Compound; Symmetry; System; lab value; Functional; Result
thortveitite-type Y2Si2O7; -; rhenium-on-silicon substitution, 1 out of 6; -; HSE06; "a-axis lattice constant 6.816 Å; unit-cell parameter b 9.080 Å; unit-cell edge length c 4.836 Å; average distance from the dopant site to its 4 nearest neighbors 1.897 Å; ΔV/V (per-atom volumes) 2.415 %"
NbFePd14; P4/mmm; -; -; r2SCAN; "a-axis lattice constant 5.539 Å; unit-cell edge length c 7.776 Å"
Li2HfCl6; -; sheet; -; HSE06; "a-axis lattice constant 6.378 Å; thickness excluding van der Waals radii 2.767 Å"
Ga18TeSe11S6; P31m; -; -; HSE06+D3; "a-axis lattice constant 6.438 Å; unit-cell edge length c 24.26 Å"
PtSbTe; P213; -; a = 6.48 Å; r2SCAN; "a-axis lattice constant 6.604 Å; density 10.25 g/cm^3; average nearest-neighbor distance ⟨dNN⟩ 2.724 Å; shortest interatomic distance 2.700 Å"
beta-AgAlO2; -; nickel-on-aluminum substitution, 1 out of 8; -; r2SCAN; "a-axis lattice constant 5.408 Å; unit-cell parameter b 6.981 Å; unit-cell edge length c 5.427 Å; average distance from the dopant site to its 4 nearest neighbors 1.848 Å; ΔV/V (per-atom volumes) 0.612 %"
Hf2VAuC; P4/mmm; -; -; r2SCAN; "a-axis lattice constant 4.459 Å; unit-cell edge length c 4.007 Å"
SrCo4Ge6; -; (001) thin film, thickness: approx. 8 Å, indexing: ordered cell; -; PBEsol; "a-axis lattice constant 6.275 Å; average nearest-neighbor distance ⟨dNN⟩ 2.379 Å; thickness excluding van der Waals radii 7.998 Å"
TaIrSi; Pnma; -; a = 6.381, b = 3.787, c = 7.268 Å (diffraction, on the paper's own axes); r2SCAN; "a-axis lattice constant 6.400 Å; unit-cell parameter b 3.780 Å; unit-cell edge length c 7.274 Å; density 15.14 g/cm^3; average nearest-neighbor distance ⟨dNN⟩ 2.482 Å; shortest interatomic distance 2.393 Å"
Pb3O4; P4_2/mbc; indium-on-lead substitution (6-fold site), 1 out of 12; -; r2SCAN; "a-axis lattice constant 8.835 Å; unit-cell edge length c 6.620 Å; average distance from the dopant site to its 6 nearest neighbors 2.186 Å; ΔV/V (per-atom volumes) -1.694 %"
In7GaP6Sb2; Cm; -; -; r2SCAN; "a-axis lattice constant 8.520 Å; unit-cell parameter b 8.501 Å; unit-cell edge length c 11.97 Å"
SrMnP; P4/nmm; -; -; PBEsol; "a-axis lattice constant 3.743 Å; unit-cell edge length c 9.186 Å"
NbW3S8; Pm; -; -; r²SCAN+D3(BJ); "a-axis lattice constant 6.347 Å; unit-cell parameter b 3.217 Å; unit-cell edge length c 11.10 Å"
NbS; P3m1; silver-on-niobium substitution, 1 out of 18; -; r2SCAN; "a-axis lattice constant 3.310 Å; unit-cell edge length c 3.335 Å; average distance from the dopant site to its 6 nearest neighbors 2.612 Å; ΔV/V (per-atom volumes) 1.227 %"
AuBiOS; Cmme; -; -; r2SCAN; "a-axis lattice constant 5.641 Å; unit-cell parameter b 5.664 Å; unit-cell edge length c 9.234 Å"
MgNi4Sb; F-43m; Zn substituting for Mg, 1 in 4; -; r2SCAN; "a-axis lattice constant 6.791 Å; average distance from the dopant site to its 16 nearest neighbors 2.832 Å; ΔV/V (per-atom volumes) -0.672 %"
LaPt2B; P3212; Ba substituting for La, 1 in 9; -; r2SCAN; "a-axis lattice constant 5.592 Å; unit-cell edge length c 7.917 Å; average distance from the dopant site to its 14 nearest neighbors 3.213 Å; ΔV/V (per-atom volumes) 0.542 %"
Mn2Fe2Co3Ni9; Pmm2; Pd substituting for Ni (site 9 of 9), 5.56% Pd; -; PBEsol; "a-axis lattice constant 3.508 Å; unit-cell parameter b 3.542 Å; unit-cell edge length c 13.90 Å; average distance from the dopant site to its 12 nearest neighbors 2.518 Å; ΔV/V (per-atom volumes) 1.568 %"
NaInP; C2/m; silicon-on-phosphorus substitution, 1 out of 12; -; r2SCAN; "a-axis lattice constant 10.36 Å; unit-cell parameter b 4.153 Å; unit-cell edge length c 7.221 Å; average distance from the dopant site to its 7 nearest neighbors 2.872 Å; ΔV/V (per-atom volumes) 0.612 %"
Ga3Al3N4As2; P3m1; -; -; r2SCAN; "a-axis lattice constant 3.401 Å; unit-cell edge length c 17.08 Å"
HfPtGe; Pnma; -; a = 6.607, b = 3.954, c = 7.625 Å (powder XRD, on the paper's own axes); r2SCAN; "a-axis lattice constant 6.629 Å; unit-cell parameter b 3.966 Å; unit-cell edge length c 7.664 Å"
YRuIn3; Pm-3m; -; -; r2SCAN; a-axis lattice constant 6.834 Å
InGa2As2Sb; Imm2; -; -; r2SCAN; "a-axis lattice constant 4.201 Å; unit-cell parameter b 12.70 Å; unit-cell edge length c 5.967 Å; density 5.485 g/cm^3; average nearest-neighbor distance ⟨dNN⟩ 2.523 Å; shortest interatomic distance 2.461 Å"
BaCu2HfSe4; I222; -; -; HSE06; "a-axis lattice constant 6.480 Å; unit-cell parameter b 7.895 Å; unit-cell edge length c 8.603 Å; density 5.726 g/cm^3; average nearest-neighbor distance ⟨dNN⟩ 2.486 Å; shortest interatomic distance 2.320 Å"